DFT results

Formula	Symmetry	Case	observed	Functional	Remark	Result
BaO₂	I4₁/amd	-	-	DFT-LDA	-	DOS within ~0.2 eV of EF 1.381 states/eV per atom; structural energy difference relative to the I4/mmm form 1103 meV per atom
C₂N₂O₆S₂	C2/c	at 1.5 GPa	-	r2SCAN+D3(BJ)	-	average electron effective mass 3.44 m₀
TaWMo₄CuIr	Pmm2	+1% (010) biaxial strain	-	r²SCAN	-	a 4.980 Å; lattice constant b 4.922 Å; unit cell dimension c 5.076 Å; theoretical density 13.40 g/cm³; mean nearest-neighbor separation 2.548 Å; shortest Cu–neighbor distance in the first coordination shell 2.755 Å
CaV₂O₄	Fd3̄m	-	-	MS1	-	E_f -2.7 eV per atom
LiCrSe₂	P3̄m1	-	-	TASK	-	net magnetization 0.8 Bohr magnetons per atom
SnSi₃O₈	C2	+3% (001) biaxial strain	-	HSE06@PBE	doubtful: the cell's symmetry or starting geometry may have kept it from a lower structure	computed Eg (direct) 5.475 eV
TaSi₂	Cmcm	-	TaSi2 (P6222): Young's modulus 337 GPa (293 K), Debye temperature 552 K (from elastic constants, resonant ultrasound); TaSi2 (P6422): shear modulus 151 GPa (295 K, resonant ultrasound spectroscopy), Poisson's ratio 0.19 (295 K, resonant ultrasound spectroscopy)	PET-MAD-S 1.6 (machine-learned potential)	-	G_VRH 74.93 GPa; aggregate Young's modulus Y (VRH) 193.5 GPa; Voigt-Reuss-Hill Poisson ratio ν_VRH 0.291; longitudinal sound velocity vl (polycrystalline) 5.330 km/s; transverse sound velocity vt of the polycrystalline aggregate 2.894 km/s; Debye temperature from elastic constants 392.7 K
Ca3Ag2Ga	P4/mmm	+1% biaxial strain in the (100) plane	-	GGA-PBEsol	-	computed electronic band gap 0.0 eV
NaNCO	R3m	-	-	CHGNet 0.3.0 (machine-learned potential)	-	wavenumber of the lowest-lying optical phonon at the Brillouin zone centre (negative if imaginary) 118.2 cm⁻¹
KRuO₃	R3̄	+4.5% (0001) biaxial strain	-	DFT-LDA	-	computed electronic band gap 0.0 eV
YAuGa	C2/m	-	-	r²SCAN	-	E_f -0.9 eV per atom
CO₂	Cmce	at 0.5 GPa	-	SCAN+rVV10	-	computed Eg (direct) 7.873 eV
1T-VTe2	P-3m1	+1.5% biaxial strain in the (0001) plane	-	rev-vdW-DF2	-	DOS within ~0.2 eV of EF 0.840 states/eV per atom; ⟨vF⟩ 2.327 10⁵ m/s; spin polarisation in the vicinity of the Fermi level 38.00 %; largest on-site spin moment 1.041 Bohr magnetons; magnetocrystalline anisotropy K per atom (K > 0 for an easy axis) -0.270 meV per atom; uniaxial magnetocrystalline anisotropy constant Ku (positive for easy axis) -1.725 MJ/m³
Ni₂Cu₇	P3̄1m	-	-	EAM (force field)	-	wavenumber of the lowest-lying optical phonon at the Brillouin zone centre (negative if imaginary) 96.15 cm⁻¹
Co2NiCu3Sn2	Pm	+0.5% uniaxial strain along [001]	-	r²SCAN	-	net magnetization 0.4 Bohr magnetons per atom
Pb₃Nb₂O₈	R3̄m	in the unit cell of Ba₃Nb₂O₈	unstrained Pb3Nb2O8 (phase not stated): band gap 2.72 eV	PBEsol0	-	computed electronic band gap 5.0 eV
IrB2	Pmmn	-	-	DFT-LDA	-	DOS within ~0.2 eV of EF 0.271 states/eV per atom
Sn₃GeSi₁₀	R3m	-	-	MS2	-	average electron effective mass 0.31 m₀
Pt₅PdCo₆	Immm	+1.6% (001) biaxial strain	-	r²SCAN	-	net magnetization 1.2 Bohr magnetons per atom
Ta₅RuGe₂	P4̄m2	-	-	MACE-MPA-0 (machine-learned potential)	-	E_f -0.2 eV per atom
WMo	Cmm2	-	-	WC	-	DOS within ~0.2 eV of EF 0.569 states/eV per atom
Mo₄Ag₃	Fmmm	-	-	MACE-MPA-0 (machine-learned potential)	-	wavenumber of the lowest-lying optical phonon at the Brillouin zone centre (negative if imaginary) 29.05 cm⁻¹
chalcopyrite CdSiAs2	I-42d	-1.5% biaxial strain in the (100) plane	unstrained CdSiAs2 (chalcopyrite, I-42d): band gap 1.6 eV (298 K)	revM06	-	computed Eg (direct) 2.883 eV
U₂Rh₂Sn	P4/mbm	-	ordered moment 0.5 μB (single crystal, for U, single-crystal neutron diffraction)	r²SCAN	-	DOS within ~0.2 eV of EF 1.299 states/eV per atom; spin polarisation in the vicinity of the Fermi level 50.66 %; largest on-site spin moment 1.813 Bohr magnetons
InAl₃P₄	Amm2	-	-	GW (G₀W₀@LDA)	-	computed electronic band gap 2.1 eV
WCo₂Pt	I4̄m2	ferromagnetic	-	LDA (VWN)	-	DOS within ~0.4 eV of EF 1.048 states/eV per atom; spin polarisation in the vicinity of the Fermi level -27.12 %; largest on-site spin moment 0.802 Bohr magnetons
Hf₃Si₅Ge	C2	in the unit cell of Ti₃Si₅Ge	-	GGA-PBEsol	-	DOS within ~0.2 eV of EF 0.332 states/eV per atom; G_VRH 139.1 GPa; aggregate Young's modulus Y (VRH) 349.6 GPa; Voigt-Reuss-Hill Poisson ratio ν_VRH 0.257; longitudinal sound velocity vl (polycrystalline) 6.585 km/s; transverse sound velocity vt of the polycrystalline aggregate 3.767 km/s
AlMoIrRh	Pmmm	-	-	HSE	-	bulk modulus 264 GPa
Ni₃Sb	Pm3̄m	-	-	HSE	-	computed electronic band gap 0.0 eV
Hf₃ZrSe₃Te₅	P3m1	-	-	optPBE-vdW	-	DOS within ~0.4 eV of EF 0.254 states/eV per atom
KTaO3	Pm-3m	+0.5% biaxial strain in the (110) plane	unstrained KTaO3 (Pm-3m): volume 12.69 Å³/atom (298 K, diffraction)	MACE-MPA-0 (machine-learned potential)	-	mean atomic volume 13 Å³/atom
CuSnBi	Fddd	-	-	PET-OMat-S (machine-learned potential)	-	bulk modulus 57 GPa